{"formula": "Ti2CoCu", "sg": "P4/mmm", "case": "-0.5% biaxial strain in the (100) plane", "xc": "PBEsol", "volume [Å³ per atom]": 13.3}
{"formula": "CuGaO₂", "sg": "P3m1, No. 156", "case": "at 2 gigapascals", "xc": "PBE", "net magnetic moment [μB per atom]": 0.04}
{"formula": "Al₃AgSn", "sg": "Cm, No. 8", "case": "at 5 gigapascals", "xc": "PBEsol", "volume [Å³ per atom]": 17.5}
{"formula": "anti-Ruddlesden-Popper Sr₄Sb₂O", "xc": "PBEsol", "calculated band gap [eV]": 0.86}
{"formula": "Ba₄V₂O₉", "sg": "P6₃/m, No. 176", "xc": "PBE+U", "formation energy [eV per atom]": -2.93}
{"formula": "K₂ClBr", "sg": "P4mm, No. 99", "xc": "PBE", "volume [Å³ per atom]": 30.3}
{"formula": "Ti6BSi2", "sg": "P-62m", "case": "+2% biaxial strain in the (0001) plane", "xc": "PBE", "lattice constant a [Å]": 6.924, "lattice constant c [Å]": 3.263, "density [g/cm³]": 4.342, "mean distance to the nearest neighbour [Å]": 2.517, "shortest distance from B to its first shell of neighbours [Å]": 2.323, "longest distance from B to its first shell of neighbours [Å]": 2.323, "experiment": "unstrained Ti6BSi2 (P-62m): a = 6.801, c = 3.338 Å (diffraction)"}
{"formula": "MgCdSe₂", "sg": "P3m1, No. 156", "xc": "LDA", "bulk modulus [GPa]": 54}